DFT results

At the LDA+U level, a nanosheet of orthorhombic V2O2ClBr (Pmm2) (2 monolayers) shows a max. atomic spin moment m_s of 1.864 Bohr magnetons.
According to DFT-PBE, monoclinic strontium manganese oxide SrMn2O4 (C2/c) has a max. atomic spin moment m_s of 2.949 Bohr magnetons.
At the PBE0 level, the neutral V_In defect in cubic In4Sb3As (P-43m) (32-atom host supercell) shows a max. atomic spin moment m_s of 0.145 Bohr magnetons.
According to DFT-r2SCAN, the C_N defect in wurtzite AlN (P6_3mc) (on 1 of 18 sublattice sites) has a max. atomic spin moment m_s of 0.313 Bohr magnetons.
At the DFT-PBE level, a neutral Al vacancy in wurtzite AlP (P63mc) (48-atom cell) shows a max. atomic spin moment m_s of 0.583 Bohr magnetons.
According to DFT-PBEsol, the neutral V_Mg defect (site 1 of 2) in orthorhombic magnesium zinc oxide Mg3ZnO4 (Pmmm) (32-atom host supercell) has a max. atomic spin moment m_s of 0.138 Bohr magnetons.
According to LDA+U, monoclinic cobalt vanadium oxide CoV2O6 (C2/m) has a max. atomic spin moment m_s of 2.623 Bohr magnetons. In the lab, CoV2O6 (C2/m) shows an ordered moment of 4.77 μB (for Co, including a large orbital part, at 4 K, by neutron diffraction, on a powder).
At the PBE0 level, the neutral As_Ga defect in rhombohedral GaAlAsSb (R3m) (+0.8% biaxial strain in the (0001) plane of the ordered structure, 28-atom supercell) shows a max. atomic spin moment m_s of 0.000 Bohr magnetons.
According to PBE+U, CoF2 (P42/mnm) has a max. atomic spin moment m_s of 2.765 Bohr magnetons. Experimentally, it has an ordered moment of 2.57 μB (rutile, powder, for Co, neutron diffraction).
At the PW91 level, tetragonal Ni4MnCu3 intermetallic (I4/mmm) shows a max. atomic spin moment m_s of 3.217 Bohr magnetons.
According to DFT-PBEsol, a neutral Cu vacancy in L10 NiCu (P4/mmm) (32-atom cell) has a max. atomic spin moment m_s of 0.155 Bohr magnetons.
According to DFT-PBE, a (11-20) thin film of magnesium zinc oxide MgZnO2 (film thickness ~8 Å, {110}-oriented with respect to the parent cubic axes, Ni in place of the outermost Mg) has a max. atomic spin moment m_s of 1.556 Bohr magnetons.
At the PBEsol+U level, Rb3Cr2Cl9 (P63/mmc) shows a max. atomic spin moment m_s of 3.087 Bohr magnetons.
At the DFT-PBE level, tetragonal potassium manganese phosphide KMnP(100) (P4/nmm) (5.7 Å thick) (remark: not the ground state) shows a max. atomic spin moment m_s of 2.767 Bohr magnetons.
At the DFT-PBEsol level, orthorhombic CsCuCl2Br(100) (Cmcm) (10.8 Å thick) shows a max. atomic spin moment m_s of 0.524 Bohr magnetons.
According to DFT-HSE06, a nanosheet of rhombohedral CrSiTe3 (R-3) (1 layer thick) has a max. atomic spin moment m_s of 3.405 Bohr magnetons.